Simulation summary

Q: What does DFT (r2SCAN) give for tetragonal ScPd4CuGa2 (#123) (remark: doubtful: the k-mesh, or the interpolation on it, may be too coarse)?
A: The lattice parameter a is 4.377 Å and the cell length c is 6.175 Å.

Task: estimate the DFT (r2SCAN) result for monoclinic HfZr2B2 (#12).
Answer: lattice parameter a 5.926 Å, lattice constant b 10.28 Å, cell length c 3.394 Å, density 7.500 g/cm³, mean distance to the closest neighbouring atom 2.390 Å and average nearest-neighbor distance around B (CN = 6) 2.407 Å

Task: estimate the hybrid DFT (HSE06) result for YNbO4 (P2/c).
Answer: lattice parameter a 5.095 Å, lattice constant b 5.434 Å, cell length c 5.294 Å, density 5.599 g/cm³, mean distance to the closest neighbouring atom 1.959 Å and conventional unit cell angle β 95.97 °
Experiment gives YNbO4 (C2/c) a density of 5.52 g/cm³.

Task: estimate the DFT (r2SCAN) result for TiSi2C3 (P3m1) (-1% uniaxial strain along [0001]).
Answer: lattice parameter a 3.152 Å, cell length c 7.790 Å, density 3.470 g/cm³, mean distance to the closest neighbouring atom 1.903 Å, min. C–1NN distance 1.868 Å and maximum distance from C to its first-shell neighbors 2.065 Å

Task: estimate the hybrid DFT (HSE06) result for antiferroelectric KCN.
Answer: lattice parameter a 4.236 Å, lattice constant b 6.175 Å, cell length c 5.307 Å, density 1.558 g/cm³ and mean distance to the closest neighbouring atom 1.736 Å
In the lab, it shows a = 4.2 Å (neutron diffraction, on the paper's own axes). In the lab, KCN (cubic, Fm-3m) shows a density of 1.52 g/cm³.

Q: What does DFT (r2SCAN) give for D022 NbPd3 (#139) (-0.5% isotropic strain within the (110) plane)?
A: The lattice parameter a is 3.899 Å, the cell length c is 7.987 Å, the density is 11.27 g/cm³, the mean distance to the closest neighbouring atom is 2.744 Å, the min. Nb–1NN distance is 2.744 Å and the maximum distance from Nb to its first-shell neighbors is 2.791 Å.
Experiment gives unstrained NbPd3 (D022, I4/mmm) a = 3.895, c = 7.913 Å.

Task: estimate the DFT (r2SCAN) result for tetragonal Hf2N2O (#139).
Answer: lattice parameter a 3.991 Å, cell length c 10.85 Å, density 7.703 g/cm³, mean distance to the closest neighbouring atom 2.021 Å and average nearest-neighbor distance around O (CN = 2) 1.943 Å

Q: What does DFT (r2SCAN) give for tetragonal KLi2SbS4 (#121)?
A: The lattice parameter a is 6.724 Å, the cell length c is 8.496 Å, the density is 2.619 g/cm³, the mean distance to the closest neighbouring atom is 2.494 Å, the min. Sb–1NN distance is 2.343 Å and the maximum distance from Sb to its first-shell neighbors is 2.343 Å.

Q: What does DFT (PBEsol) give for orthorhombic CuIr3 (#65)?
A: The lattice parameter a is 5.313 Å, the lattice constant b is 7.657 Å, the cell length c is 2.670 Å, the density is 19.57 g/cm³, the mean distance to the closest neighbouring atom is 2.657 Å and the min. Cu–1NN distance is 2.657 Å.

Task: estimate the DFT (r2SCAN) result for rhombohedral ScTiP2 (#166) (pressure: 20 GPa).
Answer: lattice parameter a 3.467 Å, cell length c 17.19 Å, density 4.310 g/cm³, mean distance to the closest neighbouring atom 2.440 Å, min. Sc–1NN distance 2.506 Å and maximum distance from Sc to its first-shell neighbors 2.506 Å

Task: estimate the DFT (PBEsol) result for tetragonal Hf2ZrC2N (#107).
Answer: lattice parameter a 3.248 Å, cell length c 13.80 Å, density 11.10 g/cm³ and mean distance to the closest neighbouring atom 2.278 Å

Task: estimate the DFT (r2SCAN) result for orthorhombic CuGaSeTe (#24) (+0.8% isotropic strain within the (100) plane).
Answer: lattice parameter a 5.767 Å, lattice constant b 5.891 Å, cell length c 11.63 Å, density 5.711 g/cm³, mean distance to the closest neighbouring atom 2.481 Å and min. Ga–1NN distance 2.476 Å